Computed values

orthorhombic SrH₂ ((001) biaxial strain, ε = -2.4%) was studied in PBE, where its volume equals 14 Å³ per atom. In the lab, unstrained SrH2 (Pnma) shows a volume of 14.93 Å³/atom (293 K, diffraction).

Within PET-OMat-S (machine-learned potential), MnFeNi6 (P4/mmm) (-0.8% uniaxial strain along [001]) is found to have an energy relative to the unstrained cell of 0.345 meV/atom and a uniaxial stress, positive in tension of -1.183 GPa.

Within LDA, trigonal WReS₃Te (P3m1, no. 156) (remark: doubtful: it includes the strain energy of another functional's geometry) is found to have a formation energy of -0.5 eV per atom.

Within LDA, orthorhombic FeNiB₂ (Pmc2₁, no. 26) ((001) biaxial strain, ε = +2.25%) (remark: doubtful) is found to have a density of states within about 0.2 eV of the Fermi level of 0.168 states/eV per atom.

Within PBE+D3(BJ), trigonal GaB₃N₃P (P3m1, no. 156) is found to have a volume of 13 Å³ per atom.

Mg4SnO5 (R-3m) was studied in PBE, where its density equals 4.518 g/cm³, its mean distance to the nearest neighbour equals 2.180 Å, its lattice constant a equals 3.087 Å, its lattice constant c equals 39.53 Å and its mean distance from the Sn site to its 6 nearest neighbours equals 2.518 Å.

Within PBEsol, YInAlN3 (C2/m) (on the lattice of ScInAlN3) is found to have a theoretical smallest direct gap of 2.027 eV.

trigonal GaVC₂ (P3m1, no. 156) (+2% biaxial strain parallel to (0001), zero out-of-plane strain) was studied in r2SCAN (remark: doubtful: the average over energy may be far from the value at the Fermi level itself, and can even change the other way), where its density of states within about 0.4 eV of the Fermi level equals 0.316 states/eV per atom.

tetragonal Li₂CoSe₂ (P4̄m2, no. 115) was studied in PBEsol (remark: not the ground state), where its formation energy equals -0.6 eV per atom.

Within PBE, a sheet of HfVS4 (+4% biaxial strain in its plane) is found to have a density of states within about 0.2 eV of the Fermi level of 0.593 states/eV per atom, a spin polarisation near the Fermi level of 99.35 %, a largest spin moment on one atom of 1.114 μB, an energy relative to the unstrained cell of 27.75 meV/atom and a mean in-plane stress, positive in tension of 2.997 N/m.

Within PBE+D3(BJ), trigonal TaWSSe₃ (P3m1, no. 156) (+1.5% biaxial strain parallel to (0001), zero out-of-plane strain) is found to have a density of states within about 0.2 eV of the Fermi level of 0.446 states/eV per atom, an energy relative to the unstrained cell of 6.462 meV/atom and a mean in-plane stress, positive in tension of 3.409 GPa.

Within SevenNet-l3i5 (machine-learned potential), Mn3FeSi4 (R3) is found to have a volume of 11 Å³ per atom.

Au3Ag3Sn2 (Pmm2) (on the lattice of Ni3Ag3Sn2) was studied in r2SCAN, where its density of states within about 0.2 eV of the Fermi level equals 0.224 states/eV per atom.

Ta3Nb3V2N8 (P3m1) (-1.6% biaxial strain in the (0001) plane) was studied in PBEsol, where its strain normal to the (0001) plane equals 0.602 %.

Within PBE, orthorhombic ordered Si₀.₇₅Ge₀.₂₅O₂ (Immm, no. 71) is found to have a formation energy of -2.3 eV per atom.

tetragonal CsTlIBr (P4/mmm, no. 123) was studied in LDA, where its mean electron effective mass equals 0.40 electron masses.

Within LAK, Ta3Nb3Ge2 (R32) is found to have a density of states within about 0.2 eV of the Fermi level of 1.080 states/eV per atom.

orthorhombic Fe₄Pt₃Pd (Cmmm, no. 65) was studied in EAM (force field), where its volume equals 13 Å³ per atom.

Within PBEsol, tetragonal La₂Sb (I4/mmm, no. 139) is found to have a density of states within about 0.2 eV of the Fermi level of 1.332 states/eV per atom.

Zr2TiGeO8 (Cm) (at 15 GPa) was studied in r2SCAN, where its lattice constant a equals 12.35 Å, its lattice constant b equals 3.739 Å, its lattice constant c equals 6.616 Å, its density equals 4.912 g/cm³, its mean distance to the nearest neighbour equals 1.858 Å and its shortest distance from O to its first shell of neighbours equals 1.751 Å.

monoclinic MnBiTe₃ (C2/m, no. 12) (sheared by +4.5% between the [001] and [010] axes) was studied in LDA, where its theoretical band gap equals 0.0 eV.

Within PBE, orthorhombic ordered Hf₀.₇₅Zr₀.₂₅N (Cmmm, no. 65) is found to have a lattice constant a of 6.438 Å, a lattice constant b of 9.103 Å, a lattice constant c of 3.216 Å, a density of 12.03 g/cm³, a mean distance to the nearest neighbour of 2.259 Å and a shortest distance from Zr to its first shell of neighbours of 2.309 Å.

Within GW (G0W0@PBE), AlN (constrained to the GaN lattice) is found to have a theoretical smallest direct gap of 5.061 eV. In experiments on unstrained AlN (P63mc), the band gap is 6.28 eV.

Within optB88-vdW, tetragonal RuNbMo₂O₁₀ (P4mm, no. 99) is found to have a density of states within about 0.4 eV of the Fermi level of 0.305 states/eV per atom.

α-ThSi2-type SrSi₂ ((001) biaxial strain, ε = +1.5%) was studied in LDA (VWN), where its density of states within about 0.2 eV of the Fermi level equals 0.293 states/eV per atom.

tetragonal CaPbZrHfO₆ (I4̄, no. 82) was studied in HSE06@PBE, where its theoretical smallest direct gap equals 4.837 eV.

monoclinic Nb₂TiVO₈ (Cm, no. 8) ((001) biaxial strain, ε = -0.8%) was studied in r2SCAN, where its density of states within about 0.4 eV of the Fermi level equals 0.220 states/eV per atom, its spin polarisation near the Fermi level equals 51.73 % and its largest spin moment on one atom equals 1.339 μB.

tetragonal Co₃Ni₂Si₁₀ (I4/mmm, no. 139) (-2.4% biaxial strain parallel to (110), zero out-of-plane strain) was studied in MACE-MPA-0 (machine-learned potential), where its energy relative to the unstrained cell equals 21.12 meV/atom and its mean in-plane stress, positive in tension equals -11.45 GPa.

Within PBEsol, cubic Ca₆BiSbN₂ (Fm3̄m, no. 225) is found to have a bulk modulus of 61 GPa.

cubic perovskite BaVO₃ was studied in LDA, where its bulk modulus equals 209 GPa.

Within rev-vdW-DF2, InScBiI (P-6m2) is found to have a formation energy of -0.5 eV per atom.

orthorhombic ordered W₀.₅Mo₀.₅ (Cmmm, no. 65) ((100) biaxial strain, ε = +0.8%) was studied in r2SCAN, where its lowest optical phonon at the zone centre (negative if imaginary) equals 141.3 cm⁻¹.